First-principles data

[BEEF-vdW] V5Ru4Co in P4/mmm, No. 123 (remark: doubtful): reflectance at 589 nm = 65.66 %, refractive index at 589 nm = 4.911, optical constant k at λ = 589 nm = 4.718, refractive index at 193 nm = 0.815, optical constant k at λ = 193 nm = 2.549
[r²SCAN] Pb4Po3Te in Pm-3m, No. 221: G_VRH = 24.44 GPa, polycrystalline Young's modulus (Hill) = 60.99 GPa, single-crystal elastic constant C11 = 109.2 GPa, single-crystal elastic constant C12 = 5.90 GPa, single-crystal elastic constant C44 = 14.03 GPa
[RPA@PBEsol] WCo2Ni in P4/mmm, No. 123 (remark: doubtful: it includes the strain energy of another functional's geometry): formation energy from the elements = 0.07 eV per atom
[r2SCAN+D4] C16H11IS in P1, No. 1: formation energy from the elements = 0.00 eV per atom
[HSE06+D3(BJ)] Ta2Se8ICl in P1, No. 1 (remark: doubtful: the cells may differ in a second way, such as a distortion that only some of them made, so their differences needn't come from the stated change): computed band gap Eg = 0.41 eV
[r²SCAN] Cd5Zn2S6Se in R3m, No. 160, -1% axial strain in the [0001] direction: ⟨ε⊥⟩ = 0.311 %
[GAM] Co5Ge3 in Cmmm, -1.2% biaxial strain in the (010) plane: net magnetic moment μ = 0.17 μB per atom
[r²SCAN] Mn2Ru5RhGa4 in Cm, +2% biaxial strain in the (010) plane (remark: not the ground state): net magnetic moment μ = 0.48 μB per atom
[SCAN] Cu6CoNi in P-6m2, No. 187 (remark: doubtful: it includes the strain energy of another functional's geometry): formation energy from the elements = 0.05 eV per atom
[HISS+SOC] B2 RuAl, +1.6% isotropic strain within the (110) plane: computed band gap Eg = 0.00 eV [expt.: unstrained RuAl (Pm-3m): band gap = 0 eV (metallic, no gap)]
[rev-vdW-DF2] MgCuO2 in I4mm: lowest zone-centre optic mode frequency (negative when imaginary) = 72.70 cm^-1
[r²SCAN] FeRhNi2 in P4/mmm, No. 123: B0 = 218 GPa
[PBEsol] HfZr2O in C2, at 9 GPa: volume = 16.3 Å3/atom
[SevenNet-l3i5 (machine-learned potential)] HfSn3S6Se2 in C2, No. 5: volume = 25.1 Å3/atom
[EAM (force field)] W3Pd2 in I4/mmm, No. 139: volume = 16.9 Å3/atom
[PBEsol+SOC] LaOs2 in Fd-3m, No. 227, at the lattice parameters of UOs2: computed band gap Eg = 0.00 eV [expt.: unstrained LaOs2 (C15, Fd-3m): band gap = 0 eV (a metal, no gap)]